Q: What does DFT-r2SCAN give for Y3Ag4AsS8 [R-3m]?
A: The mean atomic volume is 21 A^3/atom.

Task: estimate the DFT-r2SCAN result for CaPd4Ag [F-43m].
Answer: mean atomic volume 18 A^3/atom

Q: What does DFT-r2SCAN give for ScMoO4F [C2/m]?
A: The mean atomic volume is 17 A^3/atom.

Task: estimate the DFT-r2SCAN result for ScMo2B2 [P4/mbm].
Answer: mean atomic volume 12 A^3/atom

Q: What does DFT-r2SCAN give for Na2DyWO4(PO4) [Ibca]?
A: The mean atomic volume is 14 A^3/atom.

In the lab, CoSO4·4H2O (P21/c) shows a volume of 8.87 Å³/atom (diffraction).
Task: estimate the r2SCAN+U+rVV10 result for aplowite (CoSO4·4H2O).
Answer: mean atomic volume 8 A^3/atom

Q: What does DFT-r2SCAN give for BaSr2Zn2 [C2/m]?
A: The mean atomic volume is 39 A^3/atom.

Task: estimate the r2SCAN+rVV10 result for NpOF3 [C2/m].
Answer: mean atomic volume 15 A^3/atom

Task: estimate the r2SCAN+rVV10 result for BaPaAs2 [R-3m].
Answer: mean atomic volume 30 A^3/atom

Task: estimate the DFT-r2SCAN result for Sr6Pd2Zn [P-31m].
Answer: mean atomic volume 41 A^3/atom

Q: What does DFT-r2SCAN give for FeRh6Ir5 [Immm]?
A: The mean atomic volume is 14 A^3/atom.

Task: estimate the DFT-r2SCAN result for FrBa2Nb3O10 [P4/mmm].
Answer: mean atomic volume 16 A^3/atom

Q: What does DFT-r2SCAN give for Y12Fe6Bi [Im-3]?
A: The mean atomic volume is 25 A^3/atom.

Task: estimate the r2SCAN+rVV10 result for Hf2TiSe6 [C2/m].
Answer: mean atomic volume 25 A^3/atom

Task: estimate the r2SCAN+rVV10 result for K3Ca2USe6 [C2/m].
Answer: mean atomic volume 29 A^3/atom

Q: What does DFT-r2SCAN give for BaCuGaP2 [C2/m]?
A: The mean atomic volume is 22 A^3/atom.